First-principles data

compound, symmetry, case, method, remark, result, experiment
rhombohedral SnP3, R-3m, at 2 GPa, GGA-PBE, -, lattice constant a 7.407 Å; lattice constant c 10.43 Å; density 4.254 g/cm³; mean distance to the nearest neighbour 2.345 Å; shortest distance from P to its first shell of neighbours 2.236 Å; longest distance from P to its first shell of neighbours 2.236 Å, "SnP3 (R-3m) at ambient pressure: a = 7.366 Å (XRD), density 4.1 g/cm³ (273 K)"
Sr2GaNbO6, P4/mmm, -, GGA-PBE, -, calculated band gap 0.75 eV, "Sr2GaNbO6 (I4/m): band gap 3.8 eV (powder, diffuse reflectance)"
CuAu-ordered InGaSb2, P-4m2, +0.5% biaxial strain in the (001) plane, GGA-PBE, -, "energy relative to the unstrained cell 0.320 meV/atom; mean in-plane stress, positive in tension 0.297 GPa", -
cubic ordered CoAl0.5Ga0.5, Fm-3m, on the lattice of Co2MnGa, r²SCAN, -, bulk modulus 193 GPa, -
monoclinic CoBiTe, P2/m, "+2.4% uniaxial strain along [100], other dimensions held", PET-MAD-S 1.6 (machine-learned potential), -, "energy relative to the unstrained cell 4.718 meV/atom; uniaxial stress, positive in tension 2.743 GPa", -
ZrTaSi2, Cmmm, -, LDA, doubtful, density of states within about 0.2 eV of the Fermi level 0.478 states/eV per atom, -
tausonite (SrTiO3), -, -, SCAN, doubtful: it includes the strain energy of another functional's geometry, energy relative to the P63/mmc structure -47.34 meV/atom, -
monoclinic PtNi5, P2/m, -, GGA-PBE, -, formation energy -0.02 eV/atom, -
monoclinic CaV2O6, C2/m, -1% uniaxial strain along [001], GGA-PBE, -, calculated band gap 2.79 eV, -
GaBP2, R3m, -, PBE+D3, -, formation energy -0.20 eV/atom, -
orthorhombic TiPtSiGe, Pmc21, +1.5% biaxial strain in the (001) plane, r²SCAN, -, lattice constant a 3.429 Å; lattice constant b 6.573 Å; lattice constant c 5.791 Å; density 8.746 g/cm³; mean distance to the nearest neighbour 2.502 Å; shortest distance from Pt to its first shell of neighbours 2.418 Å, -
trigonal InGaAlSb3, P3m1, -, GGA-PBE, -, lowest optical phonon at the zone centre (negative if imaginary) 38.17 cm⁻¹, -
monoclinic LuMn4B3O10, Cm, -, PBE+U, -, net magnetic moment 0.00 μB/atom, -
monoclinic Sc4Ga3N7, C2/m, -, r²SCAN, -, mean distance from the Ga site to its 6 nearest neighbours 2.164 Å, -
tetragonal YSc2AlN4, I4/mmm, +3% uniaxial strain along [100], GGA-PBEsol, -, volume 11.7 Å³/atom, -
tetragonal ordered SnZr0.5Ti0.5O3, P4/mmm, -, WC, doubtful: it includes the strain energy of another functional's geometry, formation energy -2.31 eV/atom, -
melilite-type Eu2MgSi2O7, -, -, PBE+U, -, lattice constant a 8.092 Å; lattice constant c 5.234 Å, "a = 8.014, c = 5.171 Å (293 K, diffraction)"
α-cristobalite SiO2, P41212, +1% uniaxial strain along [110], GGA-PBE, doubtful: the reference from which the result counts may be unsound, "energy relative to the unstrained cell 0.326 meV/atom; uniaxial stress, positive in tension 0.498 GPa", -
monoclinic TaNbSe5, Pm, -, r²SCAN, -, mean distance from the Se site to its first shell of neighbours 2.533 Å, -
NaOH, Pbcm, -, GGA-PBE, -, formation energy -1.31 eV/atom, "NaOH (rhombic, Cmcm): formation enthalpy -425 kJ/mol (298 K)"
orthorhombic Y3NiGe2, Pnma, -, GGA-PBE, -, formation energy -0.82 eV/atom, -
monoclinic ordered Sn0.5Si0.5O2, Pc, "+2% biaxial strain in the (001) plane, other dimensions held", GGA-PBEsol, doubtful, hole mass (harmonic mean over directions) 5.385 m_e, -
CoNi4Pd5, P-6m2, -, EAM (force field), -, lowest optical phonon at the zone centre (negative if imaginary) 27.56 cm⁻¹, -
orthorhombic Al4P2BiSb, Pmm2, "+2.4% uniaxial strain along [010], other dimensions held", LDA, doubtful: the gap is so narrow that the bands may be crossed or inverted, calculated band gap 0.09 eV, -
rhombohedral ordered In0.8Al0.2N, R-3m, -, GGA-PBEsol, -, density 7.885 g/cm³; mean distance to the nearest neighbour 2.252 Å; lattice constant a 3.204 Å; lattice constant c 39.53 Å; mean distance from the In site to its 6 nearest neighbours 2.305 Å, -
CuWO4, P-1, -, CHGNet 0.3.0+D3(BJ) (machine-learned potential), -, volume 11.3 Å³/atom, volume 11.02 Å³/atom (diffraction)
tetragonal ordered In0.2Ga0.8As, I-4m2, -, revPBE+D3(BJ), -, formation energy -0.24 eV/atom, -
monoclinic YScN2, Cm, -, GGA-PBEsol, -, volume 12.8 Å³/atom, -
Cs4SeS4, P-43m, +4.5% biaxial strain in the (111) plane, GGA-PBEsol, -, lattice constant a 7.035 Å; density 3.541 g/cm³; mean distance to the nearest neighbour 2.879 Å; shortest distance from Cs to its first shell of neighbours 3.437 Å; longest distance from Cs to its first shell of neighbours 3.852 Å; strain normal to the (111) plane -4.110 %, -
trigonal Ga2AlAs2Sb, P3m1, +1% uniaxial strain along [11-20], mBJ, -, calculated band gap 0.55 eV, -
monoclinic Mg2InVO6, Cc, +3% biaxial strain in the (001) plane, PET-OMAD-S (machine-learned potential), -, volume 12.2 Å³/atom, -
tetragonal Ca2TiRuO6, P4/mmm, -, r²SCAN, doubtful, volume 11.6 Å³/atom, -